Simulation summary

Ti2FeIr (Fm-3m) was studied in MACE-MPA-0 (machine-learned potential), where its volume per atom equals 14.2 Å³/atom.

BaSrMg4Cu2In2 (P4mm) ((2+2) SL) was studied in vdW-DF2 (remark: doubtful: it includes the strain energy of another functional's geometry), where its formation enthalpy equals -0.22 eV per atom.

Ga2Se2S (I41md) was studied in GGA-PBEsol, where its formation enthalpy equals -0.57 eV per atom.

TaMoCu3Ni3 (P3m1) (2 + 2 superlattice) was studied in GGA-PBEsol, where its electronic density of states near the Fermi level (within about 0.4 eV) equals 0.984 states/eV per atom.

Nb2RuPt3 (R-3m) was studied in r²SCAN, where its electronic density of states near the Fermi level (within about 0.4 eV) equals 1.137 states/eV per atom.

CrMnAs2 (Pmn21) was studied in PBEsol+DMFT, where its long-time d-shell moment in the paramagnet (maximum over sites) equals 1.729 μB and its largest unscreened (instantaneous) d-shell local moment equals 2.492 μB.

Within r²SCAN, Y10BC (P21/m) (2 + 2 superlattice) is found to have a formation enthalpy of -0.09 eV per atom.

UPS (P4/nmm) was studied in LDA, where its net magnetic moment μ equals 0.64 Bohr magnetons per atom. In the lab, it shows a saturation moment per atom of 0.3467 μB (5 K, spontaneous moment from easy-axis magnetisation).

D022 niobium trialuminide was studied in SCAN (remark: doubtful: it includes the strain energy of another functional's geometry), where its formation enthalpy equals -0.47 eV per atom.

Within OFR2, Au2Ga (Pnma) is found to have a computed bandgap of 0.00 eV.

In2Se2TeS (C2/m) ((2+2) SL) was studied in GGA-PBEsol, where its volume per atom equals 25.8 Å³/atom.

Within r²SCAN, purple plague (gold dialuminide) (Fm-3m) is found to have a computed bandgap of 0.00 eV. In the lab, it shows a band gap of 0 eV (a metal, no gap).